First-principles data

| Compound | Symmetry | Case | measured | Theory | Remark | Work function φ [eV] |
|---|---|---|---|---|---|---|
| 3R-TaS₂ | - | 2D slab, 1 monolayer | TaS2 (P63/mmc): work function 5.6 eV | rev-vdW-DF2 | - | 6.12 |
| C6 Hf5 Ti1 | C2/m | (100) surface, 4.8-Å-thick slab | - | DFT (PBE) | - | 3.09 |
| O4 Ru1 Ti1 | P4̄2₁m | (100) surface, 4.6-Å-thick slab | - | r2SCAN meta-GGA | - | 6.30 |
| Ni1 Pd1 Si2 | P2₁/m | (010) surface, 10.2-Å-thick slab | - | DFT (PBE) | - | 4.65 |
| C2 Si1 Ta1 | R3m | (112̄0) surface, 9.6-Å-thick slab | - | r2SCAN meta-GGA | - | 3.99 |
| Co2 Ge2 La1 | I4/mmm | (100) surface, 6.0-Å-thick slab | - | DFT (PBEsol) | - | 3.86 |
| Fe1 P1 Te3 | R3̄ | 2D slab, 2-layer-thick film | - | r²SCAN+rVV10 | doubtful | 4.72 |
| Hf1 N3 Ti1 Zr1 | Imm2 | (010) surface, 4.4-Å-thick slab | - | DFT (PBEsol) | - | 2.66 |
| Ba1 Mo1 S3 | P6₃/mmc | (101̄0) surface, 5.8-Å-thick slab | - | DFT (PBEsol) | - | 3.63 |
| NbCu | P63/mmc | (10-10) surface, 6.9 Å film | - | DFT (PBE) | - | 4.50 |
| FeB-type TiSi | Pnma | (001) surface, 10.0-Å-thick slab | - | DFT (PBE) | - | 4.08 |
| TaSSe | P21/m | sheet, 5 layers | - | r²SCAN+D3(BJ) | - | 4.99 |
| Hf1 S4 V1 | P2/m | 2D slab, 2-layer-thick film | - | DFT-LDA | - | 6.03 |
| P1 Ru2 | Fm3̄m | (111) surface, 12.7-Å-thick slab | - | DFT-LDA | - | 4.97 |
| MnP-type PtSi | - | (001) surface, 5.9-Å-thick slab | PtSi (Pnma): work function 5.4 eV (approximate mid-value of reported values) | PW91 | - | 4.74 |
| MgZr | R-3m | (11-20) surface, 9.1 Å film | - | optB88-vdW | - | 3.55 |
| fcc Al | - | (111) surface, 18.7-Å-thick slab | work function 4.25 eV (single crystal, (111) face, clean surface) | r2SCAN meta-GGA | - | 4.12 |
| Ge5 Pb1 Si4 | I4̄m2 | (100) surface, 4.1-Å-thick slab | - | DFT (PBE) | - | 4.24 |
| NiAs-type TiAs | - | (112̄0) surface, 3.6-Å-thick slab | - | DFT (PBEsol) | - | 4.81 |
| Mn3 Sn1 | P6₃/mmc | (0001) surface, 4.2-Å-thick slab | - | DFT (PBEsol) | - | 4.52 |
| TiTa3NbC5 | Imm2 | (010) surface, 8.9 Å film | - | DFT-LDA | - | 3.79 |
| Hf1 Si1 | P6₃/mmc | (112̄0) surface, 13.1-Å-thick slab | - | DFT (PBEsol) | - | 4.39 |
| body-centered cubic Au | - | (111) surface, 12.4-Å-thick slab | Au (Fm-3m): work function 5.31 eV ((111) face) | PBE+D3(BJ) | - | 4.86 |
| Al3 Hf1 Ni3 Zr2 | Amm2 | (010) surface, 11.8-Å-thick slab | - | DFT (PBEsol) | - | 3.78 |
| RuCoSi2 | P21 | (100) surface, 13.7 Å film | - | DFT (PBE) | - | 4.30 |
| Nb1 S1 Se1 | R3m | 2D slab, 1 monolayer | - | DFT-LDA | doubtful | 6.11 |
| MgAl5 | - | (010) film, about 7 Å thick ({110} on the underlying cubic axes), with Zn for the outermost Al | - | r²SCAN+SOC | - | 3.94 |
| ε-Cu₃Sn | Pmmn | (100) surface, 4.2-Å-thick slab | - | PBE+D3 | - | 4.52 |
| Hf1 S2 Se2 Sn1 | P2/m | 2D slab, 3-layer-thick film | - | DFT (PBE) | - | 6.04 |
| CoNiGeSi | P21 | (100) surface, 9.2 Å film | - | DFT (PBE) | - | 4.67 |
| RuPb2 | P42/mnm | (100) surface, 13.5 Å film | - | DFT (PBEsol) | - | 3.93 |
| Nb1 O4 Ti1 | P4̄2₁m | (100) surface, 4.7-Å-thick slab | - | DFT-LDA | - | 4.44 |